1. Cd2SnS3 (Immm), on the lattice of Pb2SnS3: HSE06 calculated band gap 0.59 eV
2. Pt3PdNi4 (P4mm): PET-OMat-S (machine-learned potential) (remark: without LO-TO splitting) highest zone-center phonon frequency 251 cm⁻¹
3. iron antimonate (C2): mBEEF largest spin moment on one atom 4.027 μB
4. CaYCu2Ga (Imm2): PBEsol volume 19.3 Å³ per atom
5. diamond-cubic germanium (Fd-3m): r²SCAN calculated band gap 0.31 eV
6. chalcopyrite ZnSiP2 (I-42d), +1.6% biaxial strain in the (001) plane: PBEsol volume 19.0 Å³ per atom
7. Li2PtF6 (Fm-3m): DD-RSH-CAM calculated smallest direct gap 8.902 eV
8. Re3Pt12Ni (P4/mmm): r2SCAN+rVV10 net magnetic moment 0.43 μB per atom
9. NbMoRuIr (F-43m): PET-OMat-S (machine-learned potential) formation energy 0.08 eV per atom
10. Cu (Fm-3m): CHGNet 0.3.0 (machine-learned potential) longitudinal speed of sound in a polycrystal 4.879 km/s, transverse speed of sound in a polycrystal 1.867 km/s, elastic Debye temperature 276.7 K [lab value: longitudinal speed of sound 5010 m/s (298 K, rolled), transverse speed of sound 2320 m/s (A1 (fcc)), Debye temperature 315 K (fcc)]
11. PbSi4 (Imm2): PBEsol density of states within about 0.2 eV of the Fermi level 0.067 states/eV per atom, shear modulus (Hill average) 43.29 GPa, Young's modulus (Hill average) 108.1 GPa, Poisson's ratio (Hill average) 0.248, longitudinal speed of sound in a polycrystal 5.316 km/s, transverse speed of sound in a polycrystal 3.075 km/s
12. EuCu2Al (R-3m): SevenNet-l3i5 (machine-learned potential) volume 19.8 Å³ per atom
13. C34H20F4O2 (P-1): PBEsol+D3(BJ) calculated smallest direct gap 1.059 eV
14. LaBi2O4Cl (P4/mmm), +1% biaxial strain in the (001) plane: CHGNet 0.3.0 (machine-learned potential) energy relative to the unstrained cell 1.730 meV/atom, mean in-plane stress, positive in tension 1.469 GPa
15. CsNbI5Cl (P1): PBEsol (remark: doubtful) mean electron effective mass 1.01 electron masses
16. SrO6Br2 (C2/c), on the lattice of BaO6Br2: AM05 (remark: doubtful) mean electron effective mass 1.34 electron masses
17. Na2InAlS4 (I-4), on the lattice of Na2InAlSe4: PBEsol bulk modulus 17 GPa
18. Ta2SiC (P63/mmc): PET-MAD-S 1.6 (machine-learned potential) formation energy -0.62 eV per atom
19. MoPSb (Cmc21), -2.4% biaxial strain in the (100) plane, other dimensions held: r²SCAN mean distance to the nearest neighbour 2.474 Å, shortest distance from Sb to its first shell of neighbours 2.477 Å, longest distance from Sb to its first shell of neighbours 2.748 Å
20. C18H10Br2N2O4 (P21/c), at 1 GPa: PET-MAD-S 1.6+D3(BJ) (machine-learned potential) (remark: doubtful: the cell's symmetry or starting geometry may have kept it from a lower structure) lowest optical phonon at the zone centre (negative if imaginary) 35.13 cm⁻¹
21. molybdenum diphosphide (Pa-3): WC calculated band gap 0.00 eV [lab value: MoP2 (orthorhombic Cmc21): band gap 0 eV (metallic, no gap)]
22. W2TiVO8 (Cmmm): PET-OMat-S (machine-learned potential) (remark: not the ground state; doubtful: it relaxed to a cell whose proportions differ from the given one's by over 8%) volume 11.5 Å³ per atom
23. beta-lithium orthotantalate (C2/c), -3% uniaxial strain along [100], other dimensions held: BEEF-vdW calculated band gap 4.73 eV [lab value: unstrained Li3TaO4 (C2/c): smallest direct gap 4.85 eV (diffuse reflectance)]
24. C2Cl4N3P (Cmcm): M06-2X calculated band gap 7.56 eV
25. MoCo3Si5 (I-4m2): AM05 calculated band gap 0.00 eV
26. NiMn2TiO6 (R3): r²SCAN formation energy -2.26 eV per atom
27. Ti2TaW5 (P42/mmc): EAM (force field) shear modulus (Hill average) 111.4 GPa, Young's modulus (Hill average) 287.5 GPa, elastic constant C11 349.5 GPa, elastic constant C12 168.0 GPa, elastic constant C13 170.3 GPa, elastic constant C33 342.4 GPa
28. Sc2In2AlN5 (R-3m), R-3m order with 25% unlike pairs: MACE-MPA-0 (machine-learned potential) elastic constant C44 91.96 GPa, highest zone-centre vibration of the computed cell 599.0 cm⁻¹, energy relative to the R-3m order with 0% unlike pairs 8.473 meV/atom, Poisson's ratio (Hill average) 0.268, longitudinal speed of sound in a polycrystal 7.396 km/s, transverse speed of sound in a polycrystal 4.166 km/s
29. Li2GeBr4 (I4/mmm): HSE06 (remark: doubtful: it includes the strain energy of another functional's geometry) formation energy -1.03 eV per atom
30. Cr4Co2CAs (P-3m1): PBEsol elastic constant C33 420.1 GPa, elastic constant C44 96.62 GPa, Poisson's ratio (Hill average) 0.342, longitudinal speed of sound in a polycrystal 6.563 km/s, transverse speed of sound in a polycrystal 3.219 km/s, elastic Debye temperature 486.4 K
31. Ca10N4SeS3 (P1): HSE06 calculated smallest direct gap 2.315 eV, shear modulus (Hill average) 33.62 GPa, Young's modulus (Hill average) 85.59 GPa, Poisson's ratio (Hill average) 0.273, longitudinal speed of sound in a polycrystal 6.222 km/s, transverse speed of sound in a polycrystal 3.478 km/s
32. BaAl2ZrO6 (P21/c), at 2.5 GPa: PET-OMAD-S (machine-learned potential) volume 13.3 Å³ per atom